| compound | symmetry | functional | remark | result | expt. |
|---|---|---|---|---|---|
| tetragonal double perovskite Sr₂CaWO₆ | - | HSE06 | - | computed least direct gap 4.62 eV | Sr2CaWO6 (P21/c): band gap 3.6 eV (powder, diffuse reflectance) |
| Bi1 Nd1 O1 S2 | P4/nmm, #129 | HSE06 | 4f levels left out | computed least direct gap 1.19 eV | - |
| ordered CdTe₀.₅Se₀.₅ | P4̄m2, #115 | HSE06 | - | computed least direct gap 1.36 eV; computed band gap with spin-orbit coupling 1.11 eV | - |
| Al2 Ca1 Ge2 O8 | P3̄, #147 | HSE06 | - | computed least direct gap 5.79 eV; computed band gap with spin-orbit coupling 5.68 eV; density 3.41 g/cm³; energy above competing phases 13 meV/atom | - |
| Sb1 Se1 Te1 | C2/m, #12 | HSE06 | - | computed least direct gap 0.73 eV | - |
| SrLaMgRuO6 | Pc | HSE06 | - | computed least direct gap 2.74 eV | - |
| double perovskite LiLa₂TaO₆ | - | HSEsol | - | computed least direct gap 5.61 eV; computed band gap with spin-orbit coupling 5.59 eV; density 7.41 g/cm³; energy above competing phases 2 meV/atom | - |
| wurtzstannite copper zinc silicon selenide | - | HSE06 | - | computed least direct gap 1.68 eV; computed band gap with spin-orbit coupling 1.65 eV; density 5.17 g/cm³; energy above competing phases -15 meV/atom | smallest direct gap 2.35 eV (wurtz-stannite, 300 K), band gap 2.2 eV (wurtz-stannite, indirect, E parallel to c, extrapolated to 0 K), density 5.25 g/cm³ |
| Ag1 Ga1 Se3 Zn1 | I4̄2d, #122 | HSE06+D3 | - | computed least direct gap 1.66 eV; computed band gap with spin-orbit coupling 1.58 eV; density 5.69 g/cm³; energy above competing phases 14 meV/atom | - |
| pyrochlore Lu₂Ru₂O₇ | - | HSE06 | - | computed least direct gap 1.77 eV | - |
| tetralithium pyrophosphate (Li₄P₂O₇) | P1̄, #2 | HSE06 | - | computed least direct gap 7.72 eV | - |
| Al1 As1 In2 Se3 | Cm, #8 | HSE06+D3 | - | computed least direct gap 1.50 eV; computed band gap with spin-orbit coupling 1.47 eV; density 5.15 g/cm³; energy above competing phases 36 meV/atom | - |